Simulation summary

| formula | symmetry | system | method | conduction band minimum below the vacuum level [eV] | observed |
|---|---|---|---|---|---|
| ordered Ga0.5Al0.5P(11-20) slab | No. 156 | thickness t = 3.8 Å | LDA | 4.02 | - |
| CdZn4S4Te | R3m | (11-20) surface, 8.0 Å film | PBE | 3.85 | - |
| InGa2P3 | P63mc | (10-10) surface, 6.8 Å film | AM05 | 3.71 | - |
| YScInN3 | I4mm | (110) surface, 4.7 Å film | HSE06 | 2.57 | - |
| tungstenite (tungsten(IV) sulfide) | No. 194 | 2D slab, 1-layer | LDA | 4.09 | WS2 (R3m): electron affinity 3.62 eV (film, 1 layer, inverse photoemission with UPS) |
| ordered Ge0.5Si0.5O2(010) slab | No. 65 | thickness t = 15.3 Å | PBEsol | 5.43 | - |
| ordered GeSe0.5Te0.5(010) slab | No. 8 | thickness t = 8.1 Å | HSE06 | 3.95 | - |
| alpha-quartz SiO2 | P3221 | (0001) surface, 9.1 Å film | r2SCAN+rVV10 | 4.44 | SiO2 (amorphous): electron affinity 0.9 eV (298 K) |